## hexagonal La₂O₃ in P3̄m1, No. 164, +2% uniaxial strain along [11-20], other dimensions held
DFT (PBEsol) results
remark: without LO-TO splitting
highest phonon wavenumber at q = 0 (without LO–TO splitting): 432 cm^-1
lab value: unstrained La2O3 (P-3m1): highest zone-centre phonon 408 cm⁻¹ (single crystal, Raman spectroscopy)

## O₆Pb₂SnZr in P4mm, No. 99
MACE-MPA-0 (machine-learned potential) results
remark: without LO-TO splitting
highest phonon wavenumber at q = 0 (without LO–TO splitting): 683 cm^-1

## AlAgMo2O8 in P-3m1
PET-MAD-S 1.6+D3(BJ) (machine-learned potential) results
remark: without LO-TO splitting
highest phonon wavenumber at q = 0 (without LO–TO splitting): 983 cm^-1

## AgCuNa₂Te₂ in P6̄m2, No. 187
SevenNet-0 (machine-learned potential) results
remark: without LO-TO splitting
highest phonon wavenumber at q = 0 (without LO–TO splitting): 177 cm^-1